MACE-MPA-0 (machine-learned potential) predicts that Hf5SnN6 in C2/m ((010)-plane biaxial strain: -1.2%) has an atomic volume of 12.0 A^3/atom.

PBE+D3(BJ) predicts that Li4BaN2 in I41/amd ((110)-plane biaxial strain: -0.5%) has an atomic volume of 14.6 A^3/atom.

DFT (r2SCAN) gives InTlTeSe in Ima2 an atomic volume of 31.6 A^3/atom.

In the lab, MgLaTl (P-62m) shows a volume of 28.07 Å³/atom (diffraction). DFT (PBEsol) predicts that MgLaTl in P-62m has an atomic volume of 27.6 A^3/atom.

PET-OMAD-S (machine-learned potential) predicts that Nb2CSi in R-3m has an atomic volume of 13.9 A^3/atom.

rVV10 gives CrBr2 in C2/m (at 3 GPa) (remark: not the ground state) an atomic volume of 24.4 A^3/atom.

SevenNet-0 (machine-learned potential) gives CdHgZnS3 in P3m1 ((0001)-plane biaxial strain: -3.6%) an atomic volume of 23.4 A^3/atom.

Experimentally, unstrained Mg2SiO4 (Fd-3m) has a volume of 9.36 Å³/atom (diffraction). PET-OMat-S (machine-learned potential) predicts that Mg2SiO4 in Fd-3m ((001)-plane biaxial strain: -2%) has an atomic volume of 9.4 A^3/atom.

DFT (PBE) gives D022 VAl3 in I4/mmm an atomic volume of 14.7 A^3/atom.

PET-OMAD-S (machine-learned potential) gives Ta3NbC4 in C2/m ((001)-plane biaxial strain: +2%) an atomic volume of 11.2 A^3/atom.

Experimentally, PtGe (Pnma) has a volume of 16.08 Å³/atom (diffraction). MACE-MPA-0 (machine-learned potential) gives MnP-type PtGe in Pnma an atomic volume of 16.8 A^3/atom.

DFT (PBEsol) gives Ti2NbCN2 in P-3m1 ((0001)-plane biaxial strain: -1.5%) an atomic volume of 9.7 A^3/atom.

PET-MAD-S 1.6 (machine-learned potential) predicts that Hf3CN2 in P6322 ((0001)-plane biaxial strain: +0.8%) has an atomic volume of 12.0 A^3/atom.

DFT (PBE) gives Zr2NTe in P4/mmm an atomic volume of 19.5 A^3/atom.

In the lab, SiO2 (P3121) shows a volume of 13.03 Å³/atom (diffraction). MACE-MPA-0 (machine-learned potential) gives α-quartz SiO2 in P3121 an atomic volume of 13.4 A^3/atom.

rSCAN gives LuHgSn in F-43m an atomic volume of 26.7 A^3/atom.

rVV10 predicts that Ge2As2Te5 in P-3m1 (P-3m1 site ordering, fraction of unlike pairs = 0%) has an atomic volume of 28.7 A^3/atom.

As measured, unstrained Cu2CoSnS4 (I-42m) has a volume of 19.63 Å³/atom (diffraction). DFT (PBEsol) gives Cu2CoSnS4 in Fmm2 (+3% uniaxial strain along [001]) an atomic volume of 18.8 A^3/atom.

r2SCAN+D4 gives γ-InSe in R3m an atomic volume of 29.8 A^3/atom.

GFN1-xTB (tight binding) gives Ga5AlN6 in P3m1 ((0001)-plane biaxial strain: -1%) an atomic volume of 12.7 A^3/atom.

DFT-LDA gives AlIn2GaAs2Sb2 in Pmm2 an atomic volume of 27.7 A^3/atom.

As measured, SnO (Cmc21) at ambient pressure has a volume of 19.88 Å³/atom (diffraction). MACE-MPA-0+D3(BJ) (machine-learned potential) gives SnO in Cmc21 (at 3 GPa) (remark: doubtful: it relaxed to a cell whose proportions differ from the given one's by over 8%) an atomic volume of 16.6 A^3/atom.

PET-OMAD-S (machine-learned potential) predicts that In2GaAlN4 in P3m1 has an atomic volume of 13.2 A^3/atom.

PET-OMAD-S (machine-learned potential) predicts that cubic AlP has an atomic volume of 20.5 A^3/atom.